DFT results

Task: estimate the DFT-LDA result for L12 ScIn₃.
Answer: V/N 21 Å3/atom
As measured, ScIn3 (Pm-3m) has a volume of 22.18 Å³/atom (diffraction).

Task: estimate the DFT (PBE) result for F6 Ge1 K1 Na1 (F4̄3m).
Answer: a 8.292 Å, ρ 2.898 g/cm³, ⟨dNN⟩ 2.011 Å, smallest first-neighbour distance of sodium 2.310 Å and longest Na bond length in the first coordination shell 2.310 Å

Q: What does TPSS give for PdCrO2 (C2/m)?
A: The near-Fermi-level density of states (DOS, window half-width ≈ 0.4 eV) is 0.224 states/eV per atom and the maximum local spin moment is 2.608 Bohr magnetons.
Measurements on PdCrO2 (delafossite, R-3m) find an ordered moment of 2.2 μB (single crystal, for Cr, 2 K, single-crystal neutron diffraction).

Q: What does DFT (PBE) give for Nb1 W1 (Cmmm)?
A: The V/N is 17 Å3/atom.